trigonal Zn<sub>2</sub>OCl<sub>2</sub> (P-3m1) by LDA => formation energy per atom -1.31 eV per atom
tetragonal Pt<sub>2</sub>PdFe (P4/mmm), ε_[110] = +0.75%, uniaxial by HSE06 => frequency of the lowest Γ-point optical mode (negative values denote imaginary frequencies) 113.0 cm⁻¹
tetragonal GaAg<sub>2</sub>Sc (P4/mmm) by HSE12 => bulk modulus K 79 GPa
tetragonal Ru<sub>4</sub>WTi<sub>3</sub> (P4/mmm) by PBEsol => density of electronic states g(E) within roughly 0.2 eV on either side of the Fermi level 0.579 states/eV per atom
orthorhombic Al<sub>3</sub>PSb<sub>2</sub> (Pmm2), in the unit cell of Ga<sub>3</sub>PSb<sub>2</sub> by CAM-B3LYP => calculated energy gap 3.72 eV
orthorhombic SiS<sub>2</sub> (silicon(IV) sulfide) (Pna2<sub>1</sub>), (001) biaxial strain, ε = +0.75% by PBEsol (remark: without LO-TO splitting) => highest Γ-point phonon frequency 560 cm⁻¹ [experimental value: unstrained SiS2 (bulk chain structure of edge-sharing tetrahedra, Ibam): highest zone-centre phonon = 630 cm⁻¹ (Raman)]
tetragonal Ag<sub>3</sub>PS<sub>4</sub> (silver tetrathiophosphate) (I-42m) by DD-r²SCANH => calculated min. direct gap 2.724 eV [experimental value: Ag3PS4 (Pmn21): optical gap = 2.43 eV (at room temperature, by diffuse reflectance)]
orthorhombic LaSi<sub>5</sub> (Immm) by vdW-DF-cx (remark: doubtful: it includes the strain energy of another functional's geometry) => formation energy per atom -0.25 eV per atom